First-principles data

Zr4S4Te3Se, sheet
functional: GGA-PBE
mean nearest-neighbour (NN) spacing: 2.660 Å
thickness between the outermost atoms: 3.262 Å
length of lattice vector a: 7.592 Å
average bond length from Se to its 3 closest atoms: 2.706 Å
average bond length from Te to its 3 closest atoms: 2.933 Å

TiKS2(11-20) slab [R-3m], 7.3 Å thick film
functional: GGA-PBEsol
density of states N(E) averaged over approximately E_F ± 0.2 eV: 0.501 states/eV per atom
spin polarization ratio near the Fermi energy: 31.95 %
largest atomic spin magnetic moment: 0.931 Bohr magnetons

bcc tungsten, substitutional Nb atom (Nb(W)), 1 out of 32
functional: GGA-PBE
density of states N(E) averaged over approximately E_F ± 0.4 eV: 0.453 states/eV per atom

CuSnO2 [P4mm], In-for-Cu substitution (In(Cu)), 1 out of 8
functional: MACE-MPA-0 (machine-learned potential)
remark: doubtful: it includes the strain energy of another functional's geometry
substitutional energy: -1.62 eV

Ge3Si [P63mc], (10-10) surface, 3.5 Å film, hydrogen-capped
functional: GGA-PBE
E_vac − E_CBM: 3.29 eV

B1 calcium telluride, neutral missing Te atom (v(Te)), 32 atoms per supercell
functional: HSE06@PBE
computed largest E_g near the Fermi energy: 1.725 eV
computed energy of the lowest unoccupied state relative to the highest occupied state: 0.791 eV
experiment: undoped CaTe (Fm-3m): optical gap = 4.1 eV

Cu2Sb (dicopper antimonide), (100) film, approximately 8 Å thick, with Ag on the outermost Cu sites
functional: GGA-PBE
mean nearest-neighbour (NN) spacing: 2.671 Å
thickness between the outermost atoms: 8.033 Å
substituent–host NN distance in the slab: 2.767 Å

B1 hafnium nitride(001) slab, 9.1 Å thick film
functional: RPBE
work function Φ: 1.60 eV
experiment: HfN (Fm-3m): work function = 3.7 eV

In3Ni2(0001) slab [P-3m1], 5.3 Å thick film
functional: LDA
remark: doubtful: it includes the strain energy of another functional's geometry
surface energy γ: 1.25 J/m^2

Ge2Sb2Se5 [P-3m1]
functional: r²SCAN
computed energy band gap: 0.34 eV

Ca2GeO4 (calcium orthogermanate) [P21/c]
functional: GGA-PBE
remark: doubtful: it includes the strain energy of another functional's geometry
ΔE_f: -2.54 eV/atom

chalcopyrite silver gallium selenide [I-42d]
functional: SevenNet-l3i5 (machine-learned potential)
atomic volume: 25.9 A^3/atom
experiment: volume = 24.42 Å³/atom (diffraction)